{"formula": "Ag2SiSe3", "sg": "P21/c", "xc": "PET-OMat-S (machine-learned potential)", "average volume per atom [A^3/atom]": 25}
{"formula": "ZrIrPdAl", "sg": "F-43m, No. 216", "xc": "PET-MAD-S 1.6 (machine-learned potential)", "average volume per atom [A^3/atom]": 16}
{"formula": "MnIn", "sg": "P6/mmm, No. 191", "xc": "SevenNet-0 (machine-learned potential)", "average volume per atom [A^3/atom]": 20}
{"formula": "AlBN2", "sg": "P-4m2", "case": "at 2 GPa", "xc": "r2SCAN meta-GGA", "average volume per atom [A^3/atom]": 8}
{"formula": "ordered Ta0.5Nb0.5PtZn4", "sg": "C2/m, No. 12", "xc": "SG4", "average volume per atom [A^3/atom]": 15}
{"formula": "A15 V3Sn", "xc": "CHGNet 0.3.0 (machine-learned potential)", "average volume per atom [A^3/atom]": 15, "measured": "volume 15.39 Å³/atom (diffraction)"}
{"formula": "AgCuSb", "sg": "F-43m, No. 216", "case": "-3% biaxial strain in the (001) plane", "xc": "DFT (PBEsol)", "average volume per atom [A^3/atom]": 19}
{"formula": "Ti2VMoC4", "sg": "R3m, No. 160", "xc": "BEEF-vdW", "average volume per atom [A^3/atom]": 10}
{"formula": "SrO2", "sg": "C2/c, No. 15", "xc": "DFT (PBEsol)", "average volume per atom [A^3/atom]": 15, "measured": "SrO2 (I4/mmm): volume 13.76 Å³/atom (diffraction)"}
{"formula": "TaPd2", "sg": "Cmcm, No. 63", "case": "+1.6% biaxial strain in the (001) plane", "xc": "DFT-LDA", "average volume per atom [A^3/atom]": 15, "measured": "unstrained TaPd2 (Immm): volume 15.36 Å³/atom (diffraction)"}
{"formula": "ScGaAlN3", "sg": "Imm2, No. 44", "case": "-2% biaxial strain in the (001) plane", "xc": "r2SCAN meta-GGA", "average volume per atom [A^3/atom]": 9}
{"formula": "Cs2Rb2Br3I", "sg": "Cmmm", "xc": "r2SCAN meta-GGA", "average volume per atom [A^3/atom]": 48}
{"formula": "ordered CdS0.75Se0.25", "sg": "I4/mmm, No. 139", "case": "-1% uniaxial strain along [100]", "xc": "HSE06 hybrid DFT", "average volume per atom [A^3/atom]": 21}
{"formula": "marcasite-type RuSb2", "xc": "r2SCAN meta-GGA", "average volume per atom [A^3/atom]": 22, "measured": "volume 21.05 Å³/atom (diffraction)"}
{"formula": "ZnInGaTe4", "sg": "I-4, No. 82", "xc": "PET-OMAD-S (machine-learned potential)", "average volume per atom [A^3/atom]": 31}
{"formula": "TiNbIr6", "sg": "P4/mmm, No. 123", "xc": "r2SCAN meta-GGA", "average volume per atom [A^3/atom]": 15}
{"formula": "CsKAgSb", "sg": "Ama2, No. 40", "xc": "r2SCAN meta-GGA", "average volume per atom [A^3/atom]": 39}
{"formula": "MgLaScPt2", "sg": "F222, No. 22", "xc": "HSE06 hybrid DFT", "average volume per atom [A^3/atom]": 22}
{"formula": "K4NiSb2S8", "sg": "P-1, No. 2", "xc": "BEEF-vdW", "average volume per atom [A^3/atom]": 30}
{"formula": "φ-AgIn2", "sg": "I4/mcm", "xc": "r2SCAN meta-GGA", "average volume per atom [A^3/atom]": 22, "measured": "volume 22.17 Å³/atom (diffraction)"}
{"formula": "Ti2MoAu", "sg": "P4/mmm, No. 123", "xc": "TPSS", "average volume per atom [A^3/atom]": 16}
{"formula": "TlInZnSiTe4", "sg": "I222", "case": "+0.5% uniaxial strain along [100]", "xc": "SevenNet-l3i5 (machine-learned potential)", "average volume per atom [A^3/atom]": 32}
{"formula": "Pd2CuSn4", "sg": "R-3m, No. 166", "case": "at 2 GPa", "xc": "r2SCAN+SOC", "average volume per atom [A^3/atom]": 20}
{"formula": "LuAuO2", "sg": "P63/mmc, No. 194", "xc": "MACE-MPA-0 (machine-learned potential)", "average volume per atom [A^3/atom]": 16}
{"formula": "In4Al2NAs5", "sg": "Pm, No. 6", "xc": "HISS", "average volume per atom [A^3/atom]": 24}
{"formula": "SrNiSi3", "sg": "Fmm2, No. 42", "xc": "MACE-MPA-0 (machine-learned potential)", "average volume per atom [A^3/atom]": 17}
{"formula": "SrZnCdF6", "sg": "P312", "case": "-1% biaxial strain in the (0001) plane", "xc": "AM05", "average volume per atom [A^3/atom]": 16}
{"formula": "BaWF6", "sg": "P312", "xc": "r2SCAN meta-GGA", "average volume per atom [A^3/atom]": 19}
{"formula": "CoNi3Si8", "sg": "Pm-3m, No. 221", "case": "-1.5% uniaxial strain along [110]", "xc": "r2SCAN meta-GGA", "average volume per atom [A^3/atom]": 13}
{"formula": "AlSb", "case": "+2.4% biaxial strain in the (110) plane", "xc": "DFT (PBEsol)", "average volume per atom [A^3/atom]": 30, "measured": "unstrained AlSb (F-43m): volume 28.86 Å³/atom (diffraction)"}
{"formula": "BaSnO3", "sg": "Cmcm, No. 63", "xc": "rigid-ion Morse (force field)", "average volume per atom [A^3/atom]": 14, "measured": "BaSnO3 (Pm-3m): volume 13.87 Å³/atom (diffraction)"}
{"formula": "InGa4P2As3", "sg": "R3m", "xc": "HSE06 hybrid DFT", "average volume per atom [A^3/atom]": 23}